crystal, space group, system, theory, remark, result, lab value
ordered MoS0.25Se1.25Te0.5, "P3m1, #156", -, r²SCAN+rVV10, -, calculated maximum bandgap in the neighbourhood of the Fermi energy 0.489 eV; calculated ε(lowest unoccupied) − ε(highest occupied) 0.489 eV, -
cubic Sc2O3, Ia-3, "Si substituting for O, 1 in 24", DFT-HSE06, -, substitution energy E_sub 9.65 eV, -
Y2C electride, R-3m, "(10-11) surface, 9.1 Å film", MS-B86bl, -, work function 2.73 eV, "Y2C (R-3m): work function 2.9 eV (polycrystal, photoelectron spectroscopy)"
BaCuZnAl, "R3m, #160", "neutral Cu vacancy, calculated in a cell of 32 atoms", r²SCAN+D3(BJ), -, density of states within about 0.4 eV of the Fermi energy 0.529 states/eV per atom, -
Mo5Cr3N8, P3m1, "S substituting for N (site 7 of 8), 12.5% S", HISS, -, density of states within about 0.4 eV of the Fermi energy 0.314 states/eV per atom, -
K2CdGeSe3S, "Cm, #8", -, DFT-PBEsol, -, electron band mass 0.47 m_0, -
Mg3Pt7, -, "slab model of the (100) surface, ~14 Å slab cut parallel to {110} of the cubic parent structure, with In occupying the outermost Mg sites", DFT-HSE06, -, calculated band-gap energy 0.00 eV, -
Bi2Fe4SO8, "Pm, #6", dopant pair: middle, DFT-HSE06, not the ground state; doubtful: it includes the strain energy of another functional's geometry, pairwise interaction energy ΔE_int (positive = repulsive) -0.838 eV, -
Pt3Cu4, I4/mmm, "(101) surface, 8.2 Å film", r²SCAN+SOC, -, work function 4.92 eV, -
Ti2AgCu3, "P3m1, #156", "(11-20) surface plane, 5.4-Å-thick slab", vdW-DF2, -, density of states within about 0.2 eV of the Fermi energy 0.962 states/eV per atom, -
Ga2V2O7, "C2/m, #12", -, r²SCAN+rVV10, -, V/N 11.5 Å3/atom, -
RbBe2F5, "C2, #5", -, r²SCAN+D3(BJ), -, formation energy per atom -3.44 eV per atom, -